crystal; symmetry; system; method; remark; result; experimental value
Mn2O7Y2; #227; spin-unpolarized; PBEsol; -; "lattice parameter a 9.794 Å; density 5.651 g/cc; mean nearest-neighbour (NN) spacing 1.944 Å"; Mn2O7Y2 (Fd-3m): a = 9.91 Å (298 K, diffraction)
Ge2O6SnZr; #123; -; PBEsol; -; computed E_gap 1.48 eV; -
Sn2GeSb; Cm; -; PET-MAD-S 1.6 (machine-learned potential); without LO-TO splitting; top zone-centre optical mode 152 cm^-1; -
proustite (silver thioarsenite); -; -; PBEsol; -; cell volume per atom 20.5 Å^3/atom; volume = 20.85 Å³/atom (63 K, diffraction)
AlIn3P4; P-43m; -; HSEsol; -; computed min. direct gap 1.810 eV; AlIn3P4 (alloy, P63mc): band gap = 2.05 eV (nanostructure, 300 K, cathodoluminescence)
titanium orthosilicate (TiSiO4); #216; 6 GPa; WC; -; cell volume per atom 19.6 Å^3/atom; -
GdGeNi; #62; -; PBE+U; -; net magnetization 2.39 μB/atom; -
SrCo2Ge2; I4/mmm; -; SevenNet-0 (machine-learned potential); -; cell volume per atom 18.0 Å^3/atom; -